Calculated properties

Calculations on InGa5As6 (P31m) with r²SCAN yield a volume of 23.6 Å³/atom. Calculations on rhombohedral MoPd4 (R-3m) (+0.75% biaxial strain in the (0001) plane) with PBEsol yield a volume of 14.8 Å³/atom. With GFN1-xTB (tight binding), we obtain for In5P4Sb (I-4m2) (-1% biaxial strain in the (001) plane) a volume of 27.7 Å³/atom. With r²SCAN, we obtain for rhombohedral Ca2LaNbO6 (R3) (at 4 GPa) a volume of 13.9 Å³/atom. Calculations on Au2AgSb2Sn (P-4m2) with HSE06 yield a volume of 24.3 Å³/atom. Calculations on orthorhombic Zr3PdPt2Zn3In3 (Imm2) (at 10 GPa) with r²SCAN yield a volume of 16.8 Å³/atom. Calculations on orthorhombic W2GeSi3 (Amm2) with PET-MAD-S 1.6 (machine-learned potential) yield a volume of 13.8 Å³/atom. Calculations on ZrPtS3Te (P3m1) (-1% biaxial strain in the (0001) plane) with rVV10 yield a volume of 23.2 Å³/atom. With MACE-MPA-0 (machine-learned potential), we obtain for tetragonal ZrCo2P2 (I4/mmm) a volume of 12.7 Å³/atom. Calculations on orthorhombic SiSeS (I212121) with PBEsol+D3(BJ) yield a volume of 22.0 Å³/atom. Calculations on orthorhombic Hf3ZrTi2Au3Cu3 (Cmm2) (+1.2% uniaxial strain along [001]) with HISS yield a volume of 17.4 Å³/atom. Calculations on Cs2TlVSe4 (I-42m) (at 2 GPa) with PBEsol yield a volume of 31.0 Å³/atom. With PBEsol, we obtain for trigonal Ca3As2 (P-3m1) a volume of 27.1 Å³/atom. With r²SCAN, we obtain for Mg3Y2Zr (P4/mmm) a volume of 25.6 Å³/atom. With HSE06, we obtain for AuAlSnS4 (I-4) a volume of 23.8 Å³/atom. With MS-PBEl, we obtain for tetragonal SiS2 a volume of 23.5 Å³/atom. Experimentally, it has a volume of 21.34 Å³/atom (diffraction). Calculations on tetragonal MgC2 (P42/mnm) with r²SCAN yield a volume of 12.7 Å³/atom. With vdW-DF-cx+U, we obtain for half-Heusler ScPdSb (F-43m) a volume of 20.9 Å³/atom. Calculations on tetragonal La3Zn2Ge (P4/mmm) with SevenNet-l3i5 (machine-learned potential) yield a volume of 26.6 Å³/atom. Calculations on orthorhombic Sc2Se3 (Immm) (-0.5% uniaxial strain along [010]) with r²SCAN yield a volume of 24.5 Å³/atom. With PET-OMat-S (machine-learned potential), we obtain for Cr2SiMoC4 (P3m1) a volume of 11.3 Å³/atom. Calculations on CdZnO2 (P-4m2) with PET-MAD-S 1.6 (machine-learned potential) yield a volume of 13.8 Å³/atom. Calculations on rhombohedral Ti2AlC (R-3m) with rev-vdW-DF2 yield a volume of 14.0 Å³/atom. Calculations on tetragonal SnSiGe2 (P-4m2) with PET-OMAD-S (machine-learned potential) yield a volume of 24.6 Å³/atom. Calculations on HfSn3S6Te2 (P3m1) with rVV10 yield a volume of 25.6 Å³/atom. With r²SCAN, we obtain for monoclinic Li2Al2Te3Se (C2) a volume of 28.3 Å³/atom. With optB88-vdW, we obtain for IrPt2Ag (Pmmm) a volume of 15.8 Å³/atom. With r²SCAN, we obtain for orthorhombic Sc2SiO5 (Cmc21) a volume of 11.5 Å³/atom. Calculations on 3R-WS2 (R3m) (+2.4% uniaxial strain along [1-100]) with r²SCAN+D3(BJ) yield a volume of 18.2 Å³/atom. When unstrained WS2 (R3m) is measured, the volume is 17.74 Å³/atom (diffraction). With PBEsol, we obtain for rhombohedral LaScIn2O6 (R-3) a volume of 14.9 Å³/atom. With HSE06, we obtain for tetragonal Sc2SbO2 (I4/mmm) a volume of 16.5 Å³/atom. With r²SCAN+D3(BJ), we obtain for trigonal W3MoS5Se3 (P3m1) (+1.6% uniaxial strain along [11-20]) a volume of 19.1 Å³/atom.